DFT results

Experiment gives unstrained AgGaS2 (I-42d) a volume of 21.30 Å³/atom (diffraction). Calculations on chalcopyrite AGS (space group I-42d) ((100)-plane biaxial strain: +1.2%) with PBEsol yield an atomic volume of 21 Å3/atom. With r2SCAN, we obtain for tetragonal LaLuP2 (space group P4/mmm) an atomic volume of 25 Å3/atom. With rVV10, we obtain for C4Cl6 (space group C2/m) (at 1.5 GPa) a hole conductivity effective mass (directional harmonic mean) of 1.791 m0. With HSE06, we obtain for Np3Te4 (space group I-43d) a theoretical electronic band gap of 0.0 eV.